Calculations on substitutional Zn on the Hg site (Zn_Hg) in rhombohedral LiAc4HgGe2 (R-3m) (1/4 substitution) with r²SCAN yield an a-axis length of 5.583 Å, a c-axis lattice parameter of 27.39 Å, an average bond length at the dopant site (8 nearest neighbors) of 3.287 Å and a relative change in volume per atom of -0.720 %.
Calculations on Sn substituting for Al (site 2 of 4) in Al8As7Sb (C2) (1 in 16) with r²SCAN yield an a-axis length of 12.94 Å, a unit-cell edge length b of 5.776 Å, a c-axis lattice parameter of 11.52 Å, an average bond length at the dopant site (4 nearest neighbors) of 2.712 Å and a relative change in volume per atom of 1.633 %.
Calculations on substitutional Ga on the Al site (Ga_Al) in 2H-copper aluminum oxide (P6_3/mmc) (1/8 substitution) with GGA-PBE yield an a-axis length of 2.900 Å, a c-axis lattice parameter of 11.43 Å, an average bond length at the dopant site (6 nearest neighbors) of 1.992 Å and a relative change in volume per atom of 1.447 %.
With GGA-PBE, we obtain for Sb substituting for Si in Ti3Si3N8 (P-6) (1 in 9) an a-axis length of 8.151 Å, a c-axis lattice parameter of 3.104 Å, an average bond length at the dopant site (4 nearest neighbors) of 2.074 Å and a relative change in volume per atom of 2.902 %.
Calculations on triclinic Ga2Al3As5 (P1) with GGA-PBEsol yield an a-axis length of 4.023 Å, a unit-cell edge length b of 4.023 Å and a c-axis lattice parameter of 16.57 Å.
With PBE+D3(BJ), we obtain for Sn substituting for Al (site 4 of 4) in Al4Se3S (P3m1) (25% Sn) an a-axis length of 3.689 Å, a c-axis lattice parameter of 16.30 Å, an average bond length at the dopant site (4 nearest neighbors) of 2.660 Å and a relative change in volume per atom of 0.928 %.
With PBE+D3(BJ), we obtain for SnGeSe4 (P-3m1) an a-axis length of 3.727 Å and a c-axis lattice parameter of 11.81 Å.
With GGA-PBEsol, we obtain for tetragonal Mn3Fe3Co2 (P-4m2) (remark: doubtful) an a-axis length of 3.956 Å and a c-axis lattice parameter of 5.613 Å.
Calculations on Mg2Zn2SiGeS8 (C2/m) with r²SCAN yield an a-axis length of 12.55 Å, a unit-cell edge length b of 7.250 Å and a c-axis lattice parameter of 7.227 Å.
With GGA-PBE, we obtain for orthorhombic AlGaH6 (Imma) an a-axis length of 6.478 Å, a unit-cell edge length b of 6.561 Å and a c-axis lattice parameter of 9.241 Å.
With GGA-PBEsol, we obtain for tetragonal Li2AgSn2 (I4_1/amd) an a-axis length of 4.553 Å, a c-axis lattice parameter of 19.80 Å, a crystal density of 5.813 g cm⁻³, an average nearest-neighbor distance of 2.735 Å and a minimum interatomic distance of 2.728 Å. In the lab, it shows a = 4.563, c = 20.182 Å (single crystal, single-crystal X-ray diffraction).
With r²SCAN, we obtain for orthorhombic ZrSSe (Imma) an a-axis length of 7.462 Å, a unit-cell edge length b of 7.654 Å and a c-axis lattice parameter of 10.60 Å.